First-principles data

Compound; Symmetry; Case; lab value; Method; Result
Hf3Co6B3Si2Ge; Fmm2; -0.75% biaxial strain in the (001) plane; -; DFT-r2SCAN; "longest Hf–X distance (X = first-shell neighbor) 3.079 angstrom; lattice strain Δd/d_0 of the (001) planes 0.650 %"
Zr4Se5S3; Pm; -; -; r²SCAN+rVV10; enthalpy of formation -1.68 eV per atom
C20H16Br2; P-1; under 4.5 GPa pressure; -; r²SCAN+D3(BJ); effective mass of electrons 1.12 m0
C6H14N8NiO2; P21/c; at 4 GPa; C6H14N8NiO2 (P21/c) at ambient pressure: volume = 8.97 Å³/atom (100 K, diffraction); r²SCAN+rVV10; mean atomic volume 7.4 Å³/atom
AlHf2NbO8 (aluminum hafnium niobium oxide); I-4m2; -; -; DFT-r2SCAN; effective mass of electrons 1.21 m0
SbCr2AlO6; R3; -; -; DFT-r2SCAN; enthalpy of formation -2.18 eV per atom
C12H11Cl3CoN6; P-1; under 2 GPa pressure; C12H11Cl3CoN6 (P-1) at ambient pressure: volume = 11.87 Å³/atom (100 K, diffraction); r²SCAN+rVV10; mean atomic volume 10.4 Å³/atom
MnRu3Co intermetallic; I4mm; at the lattice parameters of MnFe3Co; -; DFT-PBEsol; "D(E) averaged from about 0.2 eV below to about 0.2 eV above E_F 1.204 states/eV per atom; degree of spin polarisation around E_F 2.02 %; largest atomic spin magnetic moment 2.084 Bohr magnetons"